DFT results

DFT (PBE) run on Pb₇S₆Se in C2/m, +1% uniaxial strain along [001] finished: volume = 27.6 Å³/atom
DFT (PBEsol) run on FeCoPdRh in Pmmm finished: volume = 12.7 Å³/atom
MACE-MPA-0 (machine-learned potential) run on TiSiC₂ in R3m finished: volume = 11.8 Å³/atom
DFT (PBE) run on Re₂MoO₉ in Cmmm finished: volume = 15.1 Å³/atom
DFT (LDA) run on Hg₃Bi₂ in Pn3̄m finished: volume = 32.5 Å³/atom
PET-OMat-S+D3(BJ) (machine-learned potential) run on Li₇VAs₄ in C2/c finished: volume = 16.7 Å³/atom
DFT (PBE) run on Nb₃Mo₃CoAg in R3 finished: volume = 16.2 Å³/atom
PET-MAD-S 1.6 (machine-learned potential) run on CSi₇ in Pmm2, at 2 GPa finished: volume = 16.9 Å³/atom
MACE-MPA-0 (machine-learned potential) run on BaZrGe₂ in Pmn2₁, -1% uniaxial strain along [010] finished: volume = 24.7 Å³/atom
DFT (PBEsol) run on PbF2 in Fm-3m, -3% biaxial strain in the (111) plane finished: volume = 16.6 Å³/atom; vs expt.: unstrained PbF2 (Fm-3m): volume 17.38 Å³/atom (diffraction)
DFT (PBEsol) run on rutile-type MnF₂, +2.4% biaxial strain in the (001) plane (remark: not the ground state) finished: volume = 13.6 Å³/atom; vs expt.: unstrained MnF2 (P42/mnm): volume 13.10 Å³/atom (diffraction)
MACE-MPA-0 (machine-learned potential) run on InGaAsSb in Pmm2 finished: volume = 29.8 Å³/atom